Simulation summary

Q: What does MS1 give for Hf3C2 (space group P4/mbm) (constrained to the Hf3B2 lattice)?
A: The N(E) within ~0.2 eV of E_F is 0.718 states/eV per atom.

Q: What does r2SCAN meta-GGA give for In4Co (space group Ibam)?
A: The N(E) within ~0.2 eV of E_F is 0.423 states/eV per atom.

Q: What does DFT (PBEsol) give for zircon-type hafnium silicate (+0.75% [110] uniaxial strain) (remark: doubtful)?
A: The CBM effective mass is 1.60 m_0.

Q: What does MS0 give for PtIr5Al6 (space group Cmmm)?
A: The N(E) within ~0.4 eV of E_F is 0.247 states/eV per atom.

Task: estimate the DFT (PBEsol) result for MgTaAu6 (space group P4/mmm) (remark: without LO-TO splitting).
Answer: highest-frequency Γ mode without LO–TO splitting 221 cm⁻¹

Task: estimate the WC result for cubic potassium niobate (remark: doubtful).
Answer: hole effective mass (harmonic mean over directions) 1.464 m_0

Task: estimate the r2SCAN meta-GGA result for Zr2PdCu (space group P4/mmm) (+1% [110] uniaxial strain).
Answer: mean transverse strain ε_trans -0.409 %

Task: estimate the BEEF-vdW result for LuAg4 (space group I4/m).
Answer: average volume per atom 19.9 Å^3/atom
Measurements on it find a volume of 18.50 Å³/atom (diffraction).

Q: What does rev-vdW-DF2 give for Hf4AuGeC2 (space group P-6m2) (under biaxial strain of -1.5% in the (0001) plane)?
A: The N(E) within ~0.2 eV of E_F is 0.459 states/eV per atom.

Task: estimate the r2SCAN meta-GGA result for Hf5N4 (space group I4/m).
Answer: length of lattice vector a 7.093 Å, c 4.559 Å, crystal density 13.73 g/cc, average nearest-neighbour interatomic distance 2.197 Å, minimum first-shell distance around N 2.189 Å and longest center-to-vertex distance in the N coordination polyhedron 2.280 Å

Q: What does r2SCAN meta-GGA give for CrS (chromium(II) sulfide) (space group P63/mmc) (under biaxial strain of +2.4% in the (0001) plane)?
A: The magnetization M is 0.00 μB/atom.

Task: estimate the optB88-vdW result for post-perovskite magnesium metagermanate (space group Cmcm).
Answer: average volume per atom 9.6 Å^3/atom
When MgGeO3 (C2/c) is measured, the volume is 10.88 Å³/atom (293 K, diffraction).

Task: estimate the vdW-DF-C09 result for Y6TaO12 (space group R-3).
Answer: N(E) within ~0.4 eV of E_F 0.534 states/eV per atom

Q: What does HSE06+D3(BJ) give for C14H14N4O4 (space group P-1) (external pressure of 1 GPa) (remark: doubtful: the cell isn't fully relaxed)?
A: The CBM effective mass is 2.82 m_0.

Task: estimate the r2SCAN meta-GGA result for C6I2N4Te2 (space group P21/c) (at 6 GPa).
Answer: theoretical energy gap 0.00 eV

Task: estimate the HSE03 result for ordered CdS0.8Se0.2 (space group I4/m) (under uniaxial strain of +2% in the [001] direction, other dimensions fixed).
Answer: theoretical E_g^dir 1.072 eV and optical transition energy (median) 5.064 eV